[DFT-r2SCAN] MnAu₉Co₂ in P4/mmm: net spin moment = 0.7 μB/atom
[DFT-HSE06] Mn₂SeTe in Pmmn (remark: not the ground state): largest atomic spin magnetic moment = 4.569 μ_B
[DFT-PBEsol] K₂TiBr₄I₂ in C2/m, under 1.5 GPa pressure: hole conductivity effective mass (directional harmonic mean) = 0.748 mₑ, median optical excitation energy = 3.280 eV
[DFT-r2SCAN] Ag₂Ge₃ in P6₃/mmc (remark: doubtful: it relaxed to a cell whose proportions differ from the given one's by over 8%): formation enthalpy = 0.3 eV/atom
[DFT-PBEsol] AuTaF₆ in P4₂/mcm, same cell size and shape as AgTaF₆: C11 = 53.39 GPa, C12 = 46.87 GPa, C13 = 37.26 GPa, C33 = 54.35 GPa, C44 = -0.06 GPa
[rVV10] C₁₆H₁₅ in P-1, under 1.5 GPa pressure: volume = 8 Å³/atom
[MACE-MPA-0 (machine-learned potential)] Fe₃Ir₈ in C2/m, +3.38% [001]/[010] shear strain: elastic strain energy = 10.63 meV/atom, tangential stress = 7.231 GPa
[DFT-r2SCAN] La4OsRhFe2Si8 in Cm, +1% biaxial strain in the (001) plane: longest Rh–neighbour distance in the first coordination sphere = 2.402 angstrom, εzz (z normal to the (001) plane) = -0.822 %
[DFT-r2SCAN] plutonium(III) oxysulfide (Pu₂O₂S) in P-3m1, [0001] axis strained uniaxially by +2.4%: volume = 18 Å³/atom [lab value: unstrained Pu2O2S (P-3m1): volume = 18.13 Å³/atom (diffraction)]
[DFT-r2SCAN] MnFeCoNi₅ in Amm2: net spin moment = 1.5 μB/atom
[DD-r²SCANH] Mg₂SeS in P-4m2, uniaxial [100] strain of -3%, laterally clamped: computed smallest valence-to-conduction band gap at the same k-point = 4.691 eV
[PBEsol+DMFT] Ru₂BiO₆ in P-31m, (0001)-plane biaxial strain: +3%: computed Eg = 0.0 eV
[SevenNet-0 (machine-learned potential)] MgAl₂TiO₆ in P-3m1 (remark: without LO-TO splitting): highest Γ-point phonon frequency = 900 cm^-1
[SOGGA] Ta₃Nb₃In₂ in I4mm: electronic DOS in a window of about ±0.2 eV centered on the Fermi energy = 0.572 states/eV per atom
[DFT-r2SCAN] Ge2Si5C in P3m1, at 6 GPa: volume = 17 Å³/atom
[DFT-HSE06] MgCo₂AsP in Cm (remark: doubtful: it includes the strain energy of another functional's geometry): formation enthalpy = -0.2 eV/atom
[DFT-PBEsol] CPb3 in Pmmn: volume = 28 Å³/atom
[DFT-r2SCAN] HfTi₃CrC₅ in R3m, biaxially strained by -2.25% in the (0001) plane, cell otherwise fixed: electronic DOS in a window of about ±0.2 eV centered on the Fermi energy = 0.257 states/eV per atom, elastic strain energy = 22.50 meV/atom, mean in-plane stress (negative in compression) = -16.21 GPa
[PBEsol+D3(BJ)] Hg6ZnCd5Se4Te8 in Fmm2 (remark: doubtful: it includes the strain energy of another functional's geometry): formation enthalpy = -0.2 eV/atom
[r²SCAN+D3(BJ)] C₁₃H₁₀N₄O₅ in C2, under 1.5 GPa pressure (remark: doubtful): hole conductivity effective mass (directional harmonic mean) = 2.748 mₑ
[AM05] Zn5Se4Te in R3m: computed smallest valence-to-conduction band gap at the same k-point = 0.627 eV
[HSEsol+SOC] HfZr₃Pb₂As₂ in P-3m1, P-3m1 ordered phase, 0% dissimilar pairs: electronic DOS in a window of about ±0.4 eV centered on the Fermi energy = 0.597 states/eV per atom
[optB88-vdW] MoCu in Pnma: electronic DOS in a window of about ±0.4 eV centered on the Fermi energy = 0.684 states/eV per atom
[DFT (LDA)] LaScO in P4/nmm: electronic DOS in a window of about ±0.2 eV centered on the Fermi energy = 1.325 states/eV per atom
[r²SCAN+D3(BJ)] WMo₃S₆Se₂ in Imm2, under 2 GPa pressure: hole conductivity effective mass (directional harmonic mean) = 0.687 mₑ
[DFT-r2SCAN] AgGeSeF in P4/nmm: density = 6.577 g/cm^3, mean NN distance = 2.576 angstrom, a-axis lattice constant = 3.891 angstrom, c-axis length = 9.289 angstrom, average distance from the Ge site to its 4 nearest neighbors = 2.381 angstrom
[DFT-r2SCAN] Cu₂MnSiS₃Se in Cm, under 2.5 GPa pressure: volume = 19 Å³/atom
[DFT (LDA)] KBeP in P63/mmc: volume = 20 Å³/atom
[DFT-HSE06] BaLaCuS₂Se in Cmcm, (100)-plane biaxial strain: +1.5%: computed smallest valence-to-conduction band gap at the same k-point = 2.264 eV
[B3LYP] Cs2PdTeO6 in P-3m1: computed Eg = 3.9 eV
[PBEsol+DMFT] FeAu₂In in Pmmm, uniaxial [100] strain of +3%, laterally clamped: largest persistent d-electron local moment in the paramagnet = 2.515 μ_B, maximum equal-time d-shell moment = 2.690 μ_B
[DFT-r2SCAN] CsRbLi₄As₂ in Pmm2: computed Eg = 1.1 eV